First-principles data

Calculations on cubic CaLaRu$_{2}$O$_{6}$ in #225 with PBE yield an energy of formation of -1.9 eV/atom.

With PBE, we obtain for Ba2RuSnO6 in Fm-3m a net moment of 0.2 μB/atom.

With PBE, we obtain for rhombohedral Zn$_{2}$SnGeO$_{6}$ in #146 a shear modulus (Hill average) of 82.19 GPa, a Young's modulus (Hill average) of 213.9 GPa, an elastic constant C11 of 321.8 GPa, an elastic constant C12 of 143.0 GPa and an elastic constant C13 of 109.3 GPa.

Calculations on cubic spinel ZnGa$_{2}$O$_{4}$ with AM05 yield a computed band gap of 2.5 eV.

Calculations on Zn2SnGeN4 in Pc with PBE yield a volume of 13 Å³/atom.

With WC, we obtain for L12 Pt$_{3}$Ag in #221 (+1.5% (110) biaxial strain, out-of-plane dimension fixed) a density of states within about 0.2 eV of the Fermi level of 0.917 states/eV per atom.

Calculations on hexagonal NbN in #186 with PBE yield a density of states within about 0.2 eV of the Fermi level of 0.298 states/eV per atom, a mean Fermi velocity of 3.185 10⁵ m/s, a shear modulus (Hill average) of 48.18 GPa, a Young's modulus (Hill average) of 134.9 GPa, an energy relative to the P63/mmc structure of 360.6 meV/atom and a Poisson's ratio (Hill average) of 0.400. Experiment gives NbN (hexagonal epsilon-NbN, P63/mmc) a shear modulus of 200.5 GPa (ceramic, 300 K, ultrasonic interferometry) and a Poisson's ratio of 0.272 (ceramic, 300 K, ultrasonic interferometry). Experiment gives NbN (phase not stated) a Young's modulus of 493 GPa.

With mBJ, we obtain for tetragonal KLaSn$_{2}$O$_{6}$ in #123 (+2.4% (001) biaxial strain, out-of-plane dimension fixed) a computed smallest direct gap of 2.733 eV.

Calculations on orthorhombic ScBP$_{2}$ in #38 (under 12 GPa) with TPSS yield a density of states within about 0.4 eV of the Fermi level of 0.221 states/eV per atom.

Calculations on Ta3C2 in R3m with PET-OMAD-S (machine-learned potential) yield an elastic constant C44 of 46.46 GPa, a Poisson's ratio (Hill average) of 0.346, a longitudinal speed of sound in a polycrystal of 4.915 km/s, a transverse speed of sound in a polycrystal of 2.385 km/s and an elastic Debye temperature of 343.0 K.

With PBE, we obtain for HfSi2 in Fddd (remark: without LO-TO splitting) a top optical phonon of 369 cm-1.

With MACE-MPA-0 (machine-learned potential), we obtain for rhombohedral MgCu$_{2}$Zn$_{2}$O$_{5}$ in #160 a volume of 12 Å³/atom.